Formula	Space group	System	Functional	Remark	Result	measured
antifluorite Mg2Pb	-	-	DFT-r2SCAN	-	Hill shear modulus 29.82 GPa; aggregate Young's modulus Y (VRH) 71.93 GPa; C11 75.11 GPa; C12 23.62 GPa; C44 32.90 GPa; Poisson's ratio from the Hill-averaged bulk and shear moduli 0.206	shear modulus = 28.4 GPa (Voigt average from measured stiffnesses), Young's modulus = 68.2 GPa, C11 = 71.7 GPa, C12 = 22.1 GPa, C44 = 30.9 GPa, Poisson's ratio = 0.21
WMoS4	P2/m	-	PBE+D3(BJ)	-	mean density of states in a window of roughly ±0.2 eV centred on EF 0.343 states/eV per atom	-
Na2PdC2	P-3m1	-	DFT-PBEsol	-	average electron effective mass 0.21 m0	-
AlNbO4	I-4m2	-	SevenNet-l3i5 (machine-learned potential)	-	Hill shear modulus 57.64 GPa; aggregate Young's modulus Y (VRH) 155.4 GPa; C11 304.7 GPa; C12 115.9 GPa; C13 124.9 GPa; C33 212.3 GPa	-
LiCoF4	P21/c	-2% uniaxial strain along [100]	MACE-MPA-0 (machine-learned potential)	not the ground state; without LO-TO splitting	highest-frequency Γ mode without LO–TO splitting 524 cm⁻¹	-
ordered Hg0.5Zn0.5Te	P-4m2	-4.5% uniaxial deformation along [001]	HSE06@PBE	-	calculated band gap Eg 0.84 eV	-
Mn3CoSi4	R3	-	PET-OMat-S (machine-learned potential)	-	average volume per atom 11.4 Å³ per atom	-
Pb2SnGeF8	P4mm	-	PBE0@PBE	-	calculated direct gap Eg,dir 5.253 eV	-
MnCoPtNi	Pmmm	+1.5% biaxial strain in the (001) plane	DFT (LDA)	doubtful	E(ε) − E(0) 5.630 meV atom⁻¹; mean in-plane normal stress in the tension-positive convention 5.323 GPa	-
CSnO4	P21	-	HSE06@PBE	-	calculated band gap Eg 3.32 eV	-
GaAl6N7	R3m	P = 10 GPa	PBE+D3	-	harmonic mean of the directional hole effective masses 0.761 m0	-
antiperovskite MgCCo3	-	-	MACE-MPA-0 (machine-learned potential)	-	average volume per atom 10.7 Å³ per atom	-
Tl2ZnZrS4	C2/m	-	DFT-PBE	-	crystal density 6.054 g/cc; nearest-neighbor distance averaged over all atoms 2.650 Å; unit cell dimension a 15.03 Å; b-axis length 3.713 Å; unit-cell parameter c 6.862 Å; β (conventional cell) 96.42 °	-
W2MoGeSi5	Cm	+3% equibiaxial strain in (100)	DFT-r2SCAN	-	longest Mo–neighbour distance in the first coordination sphere 2.701 Å; strain perpendicular to the (100) plane -0.882 %	-
cubic perovskite LaAlO3	-	+2.4% equibiaxial strain in (001)	DFT-PBE	without LO-TO splitting	highest-frequency Γ mode without LO–TO splitting 709 cm⁻¹	-
MgGeO3	P4mm	-	PBE+D3(BJ)	-	unit cell dimension a 3.493 Å; unit-cell parameter c 4.672 Å; crystal density 4.222 g/cc; nearest-neighbor distance averaged over all atoms 1.866 Å	MgGeO3 (ilmenite, R-3): density = 4.97 g/cm³
ordered GaTe0.5Se0.5	P-6m2	-	r2SCAN+D3(BJ)	-	average electron effective mass 0.11 m0	-
ZrWTi2N4	P-3m1	+6.75% shear, axes [1-100] and [11-20]	DFT-PBEsol	-	mean density of states in a window of roughly ±0.2 eV centred on EF 0.549 states/eV per atom; E(ε) − E(0) 24.59 meV atom⁻¹; shear stress component 11.48 GPa	-
InAlO3	P63/mmc	-	HSE06@PBE	-	calculated band gap Eg 3.75 eV	-
MgCdGa4O8	F-43m	-	SevenNet-l3i5 (machine-learned potential)	-	enthalpy of formation -1.87 eV/atom	-
Sr3Fe2O5	Immm	+1% equibiaxial strain in (001)	DFT-PBEsol	-	mean density of states in a window of roughly ±0.2 eV centred on EF 0.510 states/eV per atom; spin polarization around the Fermi energy -71.67 %; largest atomic spin magnetic moment 2.133 Bohr magnetons; mean in-plane normal stress in the tension-positive convention 2.216 GPa	Sr3Fe2O5 (Immm): ordered moment = 2.76 μB (for Fe, at 1.4 K, by neutron diffraction, on a powder)
HfSe2	P21/c	-	DFT-PBE	-	average volume per atom 23.7 Å³ per atom	-
beta-GaN	-	-2.4% equibiaxial strain in (001)	GW (G0W0 from PBE)	-	calculated direct gap Eg,dir 3.029 eV	unstrained GaN (zincblende, F-43m): band gap = 3.3 eV (low temperature)
TiSnS4	P-3m1	constrained to the HfSnS4 lattice	rev-vdW-DF2	-	calculated direct gap Eg,dir 0.509 eV	-
AuCu3As2	P-4m2	-	DFT (LDA)	-	mean density of states in a window of roughly ±0.2 eV centred on EF 0.342 states/eV per atom	-
ordered Cd0.5Zn0.5Se	Cm	-2.4% (001) biaxial strain, out-of-plane dimension fixed	HSE06@PBE	-	calculated direct gap Eg,dir 1.925 eV	unstrained Cd0.5Zn0.5Se (alloy, F-43m): band gap = 2.1 eV (experimental value quoted from Adachi's 2009 compilation)
CrFe2Ni	P4mm	-	DFT-PBE	-	bare c-axis plasma frequency ωp,c 4.299 eV; mean ρ0 × λ over crystal directions 7.545 10⁻¹⁶ Ω m²; basal-plane ρλ 6.626 10⁻¹⁶ Ω m²; (ρλ)_c 10.44 10⁻¹⁶ Ω m²	-
FeBi	Cmcm	-	DFT-PBE	not the ground state	crystal density 10.64 g/cc; nearest-neighbor distance averaged over all atoms 2.756 Å; unit cell dimension a 3.961 Å; b-axis length 7.628 Å; unit-cell parameter c 5.472 Å; mean distance between the bismuth site and the 6 closest atoms 2.781 Å	-
CoNi2Si6	Immm	-0.5% equibiaxial strain in (001)	DFT-PBEsol	-	longest Si–neighbour distance in the first coordination sphere 2.327 Å; strain perpendicular to the (001) plane 0.370 %	-
Cd3MnTe4	Pmm2	-	DFT-HSE06	-	largest atomic spin magnetic moment 4.495 Bohr magnetons	-
BaPbTi2O6	P4mm	-	DFT-PBEsol	-	harmonic mean of the directional hole effective masses 1.573 m0	-
ordered Mg0.25Hg0.75O	Pm	-	SevenNet-0+D3(BJ) (machine-learned potential)	-	incompressibility 95 GPa	-